formula & symmetry & method & result & observed \\
\hline
NbCoNiPt & Pmmm & r2SCAN meta-GGA & density of states at the Fermi energy 0.31 per eV per atom & - \\
Na3AgCl4 & I4/mmm, no. 139 & r2SCAN meta-GGA & band gap pressure coefficient -11.0 meV/GPa; calculated band gap volume deformation potential 0.35 eV; calculated hydrostatic deformation potential of the lowest direct gap (dE/d ln V) -2.54 eV; bulk modulus 32.0 GPa & - \\
K2TlVSe4 & I-42m, no. 121 & HSE06 hybrid DFT & calculated E_g^dir 2.15 eV; calculated band gap including spin-orbit coupling 2.08 eV; calculated direct gap E_g,dir with spin-orbit coupling included 2.08 eV & - \\
Sc4MnZn3 & P4/mmm & r2SCAN meta-GGA & volume-normalized absorption cross section of a small nanosphere in water (400–700 nm) 19 μm²/μm³; volume-normalized absorption cross section of a small nanosphere in water (700–1350 nm) 9.1 μm²/μm³ & - \\
CaPt2GaGe & P4/nmm, no. 129 & r2SCAN meta-GGA & intensity reflection coefficient at 450 nm 54 %; intensity reflection coefficient at 550 nm 67 %; intensity reflection coefficient at 633 nm 71 %; intensity reflection coefficient at 650 nm 71 % & - \\
Sc11Rh4Al9 & Cmmm, no. 65 & r2SCAN meta-GGA & Sc 3d partial density of states at the Fermi level per eV per Sc atom 0.59; Rh 4d partial density of states at the Fermi level per eV per Rh atom 0.27; Al 3p partial density of states at the Fermi level per eV per Al atom 0.30 & - \\
Cu2In2SeS3 & C2, no. 5 & r2SCAN shifted to the HSE06 gap & 589 nm index of refraction with vibration direction approximately normal to (100) 2.88; principal refractive index at 589 nm (axis inclined 5° to c) 2.94; index of refraction along b at a wavelength of 589 nm 2.95 & - \\
Ra2Cd(PO4)(P2O7) & Imm2, no. 44 & r2SCAN shifted to the HSE06 gap & calculated offset of the absorption onset above the band gap 0.03 eV; photon energy hν at the 10 per micron onset of direct absorption 2.00 eV; 589 nm absorption coefficient due to k-conserving transitions 4.3 per μm; theoretical maximum power conversion efficiency of a 0.5 μm thick solar cell from direct absorption 21.4 % & - \\
Sr2IrSbN & P4/mmm, no. 123 & r2SCAN+rVV10 & spectral width of the hyperbolic regime 0.56 eV; mean imaginary dielectric constant ε₂ due to interband transitions at wavelengths of 800 to 2500 nm 13 & - \\
YMg4Ni2 & P4_2/mnm, no. 136 & r2SCAN meta-GGA & volume-normalized absorption cross section of a small nanosphere in water (400–700 nm) 17 μm²/μm³; volume-normalized absorption cross section of a small nanosphere in water (700–1350 nm) 4.7 μm²/μm³ & - \\
ZnGaCrO4 & Imma, no. 74 & r2SCAN+U & unsigned quadrupole coupling constant (QCC) of Ga 7.69 MHz; frequency of the uppermost Ga NQR line 3.86 MHz; electric field gradient V_zz at Cr -0.81 ×10²¹ V/m²; EFG asymmetry parameter η at the Cr site 0.64; unsigned quadrupole coupling constant (QCC) of Cr 2.92 MHz; frequency of the uppermost Cr NQR line 1.56 MHz & - \\
La2CoRhO6 & C2/m & r2SCAN+U & electric field gradient V_zz at La -13.8 ×10²¹ V/m²; EFG asymmetry parameter η at the La site 0.95; unsigned quadrupole coupling constant (QCC) of La 68.9 MHz; frequency of the uppermost La NQR line 13.3 MHz; electric field gradient V_zz at Co -10.3 ×10²¹ V/m²; EFG asymmetry parameter η at the Co site 0.07 & - \\
C6H4LiNO3 & C2/c, no. 15 & r2SCAN+rVV10 & cell volume per atom 10.0 Å³ per atom & volume 10.43 Å³/atom (130 K, diffraction) \\
RuIrTe4 & P2/m, no. 10 & r2SCAN meta-GGA & ρ × λ (worst axis) 23.2 ×10⁻¹⁶ Ω m² & - \\
Cs6Ho21S34Cl & C2/m, no. 12 & r2SCAN+rVV10 & elastic constant C11 90.7 GPa; elastic constant C12 26.8 GPa; elastic constant C13 26.8 GPa; elastic constant C22 85.2 GPa; elastic constant C23 37.9 GPa; elastic constant C33 86.7 GPa & - \\
CaYAl3O7 & Cmm2 & r2SCAN meta-GGA & b-axis electron effective mass 0.49 mₑ; electron m* (∥ a) 0.49 mₑ; electron effective mass along the c axis 0.56 mₑ & - \\
La2Pt6GaSi & Pmmn & r2SCAN meta-GGA & electric field gradient V_zz at La 1.33 ×10²¹ V/m²; EFG asymmetry parameter η at the La site 0.53; unsigned quadrupole coupling constant (QCC) of La 6.64 MHz; frequency of the uppermost La NQR line 1.38 MHz; electric field gradient V_zz at Ga -6.38 ×10²¹ V/m²; EFG asymmetry parameter η at the Ga site 0.10 & - \\
Mg3Ni2CuIn3 & P-62m, no. 189 & r2SCAN meta-GGA & real part of the dielectric function at 633 nm -0.04; imaginary dielectric function ε_2(633 nm) 23 & - \\
Co2NiRh & I4/mmm & r2SCAN meta-GGA & interband contribution to ε_2 at 0.5 eV 77; interband contribution to ε_2 at 0.75 eV 56; interband contribution to ε_2 at 1 eV 50; interband contribution to ε_2 at 1.25 eV 37; interband contribution to ε_2 at 1.5 eV 32; interband contribution to ε_2 at 2 eV 24 & - \\
GeS & P42/mnm & r2SCAN meta-GGA & band gap pressure coefficient -136 meV/GPa; calculated band gap volume deformation potential 4.00 eV; calculated hydrostatic deformation potential of the lowest direct gap (dE/d ln V) 4.00 eV; bulk modulus 29.5 GPa & GeS (alpha-SnS type, Pnma): bulk modulus 40.7 GPa \\
P2O5 & Fdd2, no. 43 & r2SCAN meta-GGA & elastic constant C44 8.3 GPa; elastic constant C55 40.0 GPa; elastic constant C66 39.2 GPa & - \\
CeSc(BO3)2 & R-3, no. 148 & r2SCAN+U & Ce 5d orbital occupancy per atom 1.0; VBM-referenced center of mass of the occupied Ce 5d partial DOS -5.29 eV; Ce 4f orbital occupancy per atom 1.2; VBM-referenced center of mass of the occupied Ce 4f partial DOS -0.29 eV; Sc 3d orbital occupancy per atom 1.1; VBM-referenced center of mass of the occupied Sc 3d partial DOS -5.31 eV & - \\
CsCu2Se2 & I4/mmm, no. 139 & r2SCAN meta-GGA & formation energy from the elements -0.66 eV/atom & - \\
FeH2Br5 & P2_1/m, no. 11 & HSE06 hybrid DFT & calculated E_g^dir 2.56 eV & - \\